As measured, Pb2NbO8Se2Cl (monoclinic) has a band gap of 3.67 eV.
Q: What does B3LYP give for Pb$_2$NbO$_8$Se$_2$Cl in #4 (at the r2SCAN geometry)?
A: The calculated band gap E$_g$ is 4.0 eV.

Experiment gives BiKSe2 (R-3m) a band gap of 1.09 eV (powder, diffuse reflectance).
Q: What does vdW-DF2 give for beta-BiKSe$_2$?
A: The calculated band gap E$_g$ is 1.0 eV.

Task: estimate the PBE0 result for dipotassium tetraborate in #2.
Answer: calculated band gap E$_g$ 7.3 eV

Task: estimate the r2SCAN+rVV10 result for caesium tetrachloromercurate in #62.
Answer: calculated band gap E$_g$ 3.3 eV

Experimentally, Sn2P2Se6 (P21/c) has a band gap of 1.73 eV (single crystal).
Q: What does r2SCANh give for tin hexaselenohypodiphosphate in #14 (geometry from r2SCAN plus rVV10 nonlocal correlation)?
A: The calculated band gap E$_g$ is 1.8 eV.

Q: What does HISS give for wolframite-type indium orthotantalate (at the r2SCAN geometry)?
A: The calculated band gap E$_g$ is 6.2 eV.

Task: estimate the HISS result for Ho$_2$Ba$_3$P$_4$S$_{16}$ in #60 (at the r2SCAN geometry) (remark: 4f levels left out).
Answer: calculated band gap E$_g$ 3.9 eV

When LaCuOTe (P4/nmm) is measured, the band gap is 2.29 eV (powder, 293 K, diffuse reflectance).
Task: estimate the revTPSS result for lanthanum copper oxytelluride in #129.
Answer: calculated band gap E$_g$ 1.1 eV

Task: estimate the B3LYP result for Li2ZrF6 in P-31m.
Answer: calculated band gap E$_g$ 9.2 eV

Experiment gives Ba0.6Sr0.4TiO3 (alloy, Pm-3m) an optical gap of 3.1 eV (ceramic, UV-vis absorption).
Q: What does BLYP give for Ba3Sr2Ti5O15 in C2/m?
A: The calculated band gap E$_g$ is 1.8 eV.

In the lab, AgTlTe2 (phase not stated) shows a band gap of 0.6 eV.
Q: What does r2SCAN0 give for AgTlTe$_2$ in #119?
A: The calculated band gap E$_g$ is 0.0 eV.

Measurements on Pb5Ge3O11 (P3) find a band gap of 3.2 eV (single crystal, approximate).
Task: estimate the HSE06+D3 result for Pb5Ge3O11 in P3.
Answer: calculated band gap E$_g$ 3.4 eV

In the lab, CuBaSeF (P4/nmm) shows a band gap of 3.0 eV (optical measurement).
Q: What does HSE06 with spin-orbit coupling give for CuBaSeF in #129 (at the r2SCAN geometry)?
A: The calculated band gap E$_g$ is 2.5 eV.

Experimentally, SrLiBO3 (P21/c) has an optical gap of 5.81 eV (powder, sol-gel phosphor host, Gd-doped samples studied, diffuse reflectance).
Q: What does HLE17 give for SrLiBO$_3$ in #14 (at the r2SCAN geometry)?
A: The calculated band gap E$_g$ is 6.1 eV.

Q: What does HSEsol give for K2Si4O9 in P63/m?
A: The calculated band gap E$_g$ is 6.6 eV.

Experimentally, Cs2AgBiBr6 (Fm-3m) has a band gap of 2.19 eV (elpasolite (double perovskite), powder, indirect).
Q: What does r2SCANh give for elpasolite caesium silver bismuth bromide?
A: The calculated band gap E$_g$ is 2.2 eV.